First-principles data

| formula | space group | case | method | remark | result | measured |
|---|---|---|---|---|---|---|
| marcasite-type ruthenium diarsenide | - | neutral N_i, supercell of 24 atoms, under ruthenium-rich conditions | PBEsol | doubtful: it includes the strain energy of another functional's geometry | formation enthalpy 2.9 eV | - |
| ordered In0.5Ga1.5O3 | R3 | Mg_Ga (site 1 of 3), 1 out of 12 | PBEsol+D3(BJ) | doubtful: it includes the strain energy of another functional's geometry | energy of substitution 0.2 eV | - |
| ordered Mg0.5Zn0.5O | R3m | - | r2SCAN | - | computed lowest direct band-gap energy E_dir 2.211 eV | Mg0.5Zn0.5O (alloy, P63mc): band gap = 4.5 eV (film) |
| Li2PdAl (110) | F-43m | 4.3 Å thin film | r2SCAN | - | workfunction 3.5 eV | - |
| Cs12O2Br5Cl3 | R32 | - | r2SCAN | doubtful | hole effective mass mh* harmonically averaged over directions 6.403 m0 | - |
| strontium monotelluride (SrTe) | - | (001)-oriented film, ca. 13 Å thick, outermost strontium exchanged for tin | r2SCAN | - | computed energy band gap 1.0 eV | - |
| zinc-blende cadmium monosulfide (110) | F-43m | 18.7 Å thin film | RPBE | - | ionization potential 5.9 eV | CdS (phase not stated): ionisation energy = 6.7 eV (single crystal, (110) face, 1x1 surface) |
| MoTeSe | C2/m | 2D slab, 1-layer-thick film | r2SCAN+D3(BJ) | - | electron affinity 3.8 eV | - |
| LaYSc2O6 (010) | Cm | 5.2 Å thin film | PBEsol | - | mean nearest-neighbour (NN) spacing 2.030 Å; z_max − z_min of the slab's atomic positions 4.132 Å; smallest interatomic separation 1.850 Å | - |
| Li4AlGa3O8 | C2 | - | PBEsol | - | energy of mixing ΔE_mix (reference states: LiAlO2 and LiGaO2, both in space group P41212) 2.745 meV per atom | - |
| ordered In0.375Al0.625N | P3m1 | neutral V_N (site 1 of 8), periodic cell with 48 atoms | PBEsol | - | average outward movement of the atoms coordinating the defect site 0.044 Å; maximum atomic displacement in the host lattice 0.323 Å | - |
| In2GaAlAs3P | Pmm2 | - | PBE+D3 | - | cell volume per atom 25 Å^3/atom | - |
| ScInAl4N6 | Cm | - | LDA | - | density ρ 4.222 g/cm^3; mean nearest-neighbour (NN) spacing 1.912 Å; cell parameter a 11.76 Å; unit cell dimension b 3.209 Å; lattice parameter c 7.536 Å; angle between the a and c axes of the conventional cell 103.3 ° | - |
| chalcopyrite CGSe (110) | I-42d | 7.9 Å thin film | PBE+D3(BJ) | - | computed lowest direct band-gap energy E_dir 1.125 eV | bulk CuGaSe2 (chalcopyrite, I-42d): band gap = 1.68 eV |
| SnGeSi2O8 | Cmm2 | - | rSCAN | - | computed largest energy gap near the Fermi level 3.245 eV; computed energy gap between occupied and unoccupied states 3.245 eV | - |
| zirconium(IV) silicate (ZrSiO4) | I-4m2 | (100) face, 7.5 Å thin film | SevenNet-0 (machine-learned potential) | - | γ_surf 0.4 J m⁻² | - |
| Ti3NbN4 | Cmmm | C_N (next to 1 Nb and 5 Ti), C doping level: 12.5% | PBEsol | - | density of states within about 0.4 eV of the Fermi energy 0.390 states/eV per atom | - |
| Ba3SrMg2P3Cl3 | Cm | - | PBEsol | doubtful: the cell and its end members may not have kept one structure | energy of mixing ΔE_mix (reference states: Ba4Mg2P3Cl3 and Sr4Mg2P3Cl3, both in space group C2/m) -6.165 meV per atom | - |
| KYOS | Pmm2 | neutral V_K, vs. pure elements, 32 atoms/cell | PBEsol | - | formation enthalpy 2.3 eV | - |
| trisodium orthovanadate (Na3VO4) | I-42m | (100) face, 5.0 Å thin film | PBEsol | - | mean nearest-neighbour (NN) spacing 1.882 Å; z_max − z_min of the slab's atomic positions 3.732 Å; smallest interatomic separation 1.694 Å | - |
| indium(II) sulfide (InS) | P63/mmc | 2D slab, 3-layer | HSEsol | - | ionization potential 6.5 eV | - |
| WAs (110) | I41md | 5.9 Å thin film | LDA | - | mean nearest-neighbour (NN) spacing 2.501 Å; z_max − z_min of the slab's atomic positions 4.837 Å; smallest interatomic separation 2.418 Å | - |
| Si4Ge3C | P-43m | P_Ge, 1 out of 12 | PBEsol | - | density of states within about 0.4 eV of the Fermi energy 0.138 states/eV per atom | - |
| InGaAlAs3 | P3m1 | Si substituting for In, 1 in 4 | LDA | doubtful | energy of substitution 0.8 eV | - |